Calculated properties

crystal  symmetry  system  method  remark  theoretical band gap E_g [eV]  measured
jeppeite (K2Ti6O13)  -  on the r2SCAN structure  B3LYP  -  4.75  band gap 3.5 eV (powder)
β-MgMoO4  C2/m  -  vdW-DF2  -  3.48  band gap 4.97 eV (single crystal, optical absorption edge)
orthorhombic NdFeO3  -  -  revPBE+D3  4f levels left out  0.70  optical gap 2.06 eV (orthorhombic)
KYbSiS4  #4  on the r2SCAN structure  r2SCANh  -  1.15  KYbSiS4 (monoclinic): band gap 2.34 eV (single crystal)
scheelite HfGeO4  -  -  SCAN  -  4.83  -
Cs2MgGe3Se8  #19  -  HSE06+D3  -  2.42  band gap 2.04 eV (orthorhombic)
spinel ZnCo2O4  -  on the r2SCAN+U structure  DD-RSH-CAM with spin-orbit coupling  -  5.80  ZnCo2O4 (Fd-3m): optical gap 2.26 eV (film, optical transmission)
A-La2O3  -  -  r2SCAN+rVV10  -  4.17  band gap 5.8 eV (hexagonal)
Bi2ZnB2O7  #32  on the r2SCAN structure  r2SCANh  -  3.64  Bi2ZnB2O7 (phase not stated): band gap 3.03 eV
dolomite (CaMg(CO3)2)  -  -  r2SCAN0  -  8.54  -
alpha-MgH2  -  -  SCAN  -  4.36  -
Ce3Ga3Ge2O10S3  P-62c  -  r2SCANh  -  2.40  -
Tl2Te  C2/c  -  HSE  -  0.97  -
spinel LiTi2O4  #227  -  r²SCAN  -  0.00  -
La10OSe14  #142  -  r²SCAN  -  1.91  -
Ca5(PO4)3F  P63/m  -  r2SCAN+D4  -  6.46  -